compound  space group  case  functional  remark  volume [Å³ per atom]  experiment
AcInOS<sub>2</sub>  P4/nmm, #129  -  GGA-PBEsol  -  22  -
NiSi  Pmmn, #59  -  optPBE-vdW  -  12  NiSi (Pnma): volume 12.09 Å³/atom (diffraction)
TiTa2NiSi4  Pmm2  at 1.5 GPa  r²SCAN  doubtful: it relaxed to a cell whose proportions differ from the given one's by over 8%  14  -
C<sub>2</sub>H<sub>8</sub>ClNOGe  P-1, #2  at 1.5 GPa  r²SCAN+D3(BJ)  -  10  -
Hf2ZrVN4  Pmmm  at 12 GPa  HSE  -  11  -
wurtzite GaP  P6<sub>3</sub>mc, #186  at 6 GPa  HSE  -  19  GaP (F-43m) at ambient pressure: volume 20.24 Å³/atom (diffraction)
Ti<sub>2</sub>CoNiSi<sub>2</sub>  R3m, #160  +3% biaxial strain in the (0001) plane  r²SCAN+rVV10  -  15  -
NbCo<sub>4</sub>Ti<sub>5</sub>  P4/mmm, #123  at 3 GPa  r²SCAN  -  14  -
Ni<sub>2</sub>Cu  P-3m1, #164  -1.5% biaxial strain in the (0001) plane  GGA-PBEsol  -  10  -
C<sub>7</sub>H<sub>3</sub>F<sub>2</sub>As  P2<sub>1</sub>/m, #11  at 2 GPa  r²SCAN+D3(BJ)  doubtful: the cell isn't fully relaxed  12  -
ordered Ta<sub>0.5</sub>Nb<sub>0.5</sub>  Pmm2, #25  -  r²SCAN  -  18  -
C5H7N11O6  P-1  at 1 GPa  PET-OMAD-S+D3(BJ) (machine-learned potential)  -  9  C5H7N11O6 (P-1) at ambient pressure: volume 9.97 Å³/atom (150 K, diffraction)
RhFeNi2O6  R3  R3 order with 50% unlike pairs  GGA-PBEsol  doubtful  9  -
ordered In<sub>0.75</sub>Al<sub>0.25</sub>As<sub>0.5</sub>Sb<sub>0.5</sub>  P-4m2, #115  -  GGA-PBEsol  -  30  -
Zn5SeTe4  I-4  -  r²SCAN  -  27  -
La7YO12  Pm  +0.8% biaxial strain in the (001) plane  PET-OMat-S (machine-learned potential)  -  16  -
Hf<sub>2</sub>HgC  Cmcm, #63  -  r²SCAN  -  17  -
Pb<sub>2</sub>CdI<sub>6</sub>  P-31m, #162  -  rev-vdW-DF2  -  41  -
ordered Mg<sub>0.5</sub>Cd<sub>0.5</sub>S<sub>0.5</sub>Se<sub>0.5</sub>  R3m, #160  -0.75% uniaxial strain along [0001]  HSE  -  26  -
Zr<sub>3</sub>AlC  Pm-3m, #221  -0.5% biaxial strain in the (001) plane  r²SCAN  -  18  -
CdSb2  P-3m1  -  DFT-LDA  -  27  -
HfZrAl  P6<sub>3</sub>/mmc, #194  -  HSE  -  20  -
CsBrF2  R-3m  -  r²SCAN  -  31  -
Mg3CdN2O  P4/mmm  -  rVV10  -  12  -